Calculated properties

When BaCrN3 in Cmcm is calculated with r2SCAN, the chromium site moment is 1.17 μ_B.
We ran r2SCAN on Ta3MnAl2C in Fd-3m and found that its tantalum site moment is -0.07 μ_B, its manganese site moment is 2.77 μ_B and its carbon site moment is -0.04 μ_B.
When Y4CBi2 in I4/mmm is calculated with r2SCAN+rVV10, the carbon site moment is -0.05 μ_B.
When V2Co9Pd in P4/mmm is calculated with r2SCAN, the vanadium site moment is -1.32 μ_B and the palladium site moment is 0.33 μ_B.
When Nb2FePd in P4/mmm is calculated with r2SCAN, the niobium site moment is -0.11 μ_B, the iron site moment is 1.88 μ_B and the palladium site moment is -0.03 μ_B.
When LiCeSnCl6 in P-31c is calculated with r2SCAN+U, the cerium site moment is 0.99 μ_B.
We ran r2SCAN+rVV10 on K3La3PaS8 in R-3m and found that its protactinium site moment is 0.90 μ_B.
We ran r2SCAN on CoV3S8 in P6_3mc and found that its vanadium site moment is 0.82 μ_B.
We ran r2SCAN+U on LaCu3Ti4O12 in Im-3 and found that its copper site moment is 0.51 μ_B and its oxygen site moment is 0.05 μ_B.
We ran r2SCAN on rock-salt gadolinium mononitride and found that its gadolinium site moment is 6.93 μ_B and its nitrogen site moment is -0.14 μ_B. Measurements on GdN (Fm-3m) find an ordered moment of 7 μB (film, 79.4 nm, for Gd, SQUID saturation magnetisation).
When La8ScMg2 in C2/m is calculated with r2SCAN, the scandium site moment is 0.41 μ_B.
When Fe7GaN2 in Fm-3m is calculated with r2SCAN, the gallium site moment is -0.14 μ_B and the nitrogen site moment is 0.06 μ_B.
When NaLi2MnBr6 in P1 is calculated with r2SCAN+U+rVV10, the manganese site moment is 4.05 μ_B.
We ran r2SCAN on V11Co in Immm and found that its cobalt site moment is -0.69 μ_B.
We ran r2SCAN on Co4PdPt5 in P4/mmm and found that its palladium site moment is 0.21 μ_B.
When NiRh3 in I4/mmm is calculated with r2SCAN, the nickel site moment is 0.95 μ_B.
When CaCrRuP2 in I-4m2 is calculated with r2SCAN, the chromium site moment is 2.48 μ_B and the phosphorus site moment is -0.07 μ_B.
We ran r2SCAN on K2Pt3US6 in Fmmm and found that its uranium site moment is 1.84 μ_B.
We ran r2SCAN on AgHfF6 in Fm-3m and found that its silver site moment is 0.65 μ_B.
When PdCr2Te4 in Fd-3m is calculated with r2SCAN+rVV10, the palladium site moment is -0.17 μ_B, the chromium site moment is 3.08 μ_B and the tellurium site moment is -0.14 μ_B.
When NaEuAs2O7 in C2 is calculated with r2SCAN, the europium site moment is 5.91 μ_B.
When Hf2RuGa3 in P6_3/mmc is calculated with r2SCAN, the hafnium site moment is 0.18 μ_B and the ruthenium site moment is 0.05 μ_B.
We ran r2SCAN on Li3CuU2Se6 in P-1 and found that its copper site moment is -0.04 μ_B.
We ran r2SCAN on Mn2Ni3IrGa2 in P-4m2 and found that its manganese site moment is 3.66 μ_B and its iridium site moment is 0.38 μ_B.